Calculated properties

At the r2SCAN meta-GGA level, Sr₂Sn(OH)₈ (space group P2₁/c) shows a volume per atom of 9.8 Å^3/atom. When Sr2Sn(OH)8 (P21/c) is measured, the volume is 9.86 Å³/atom (diffraction).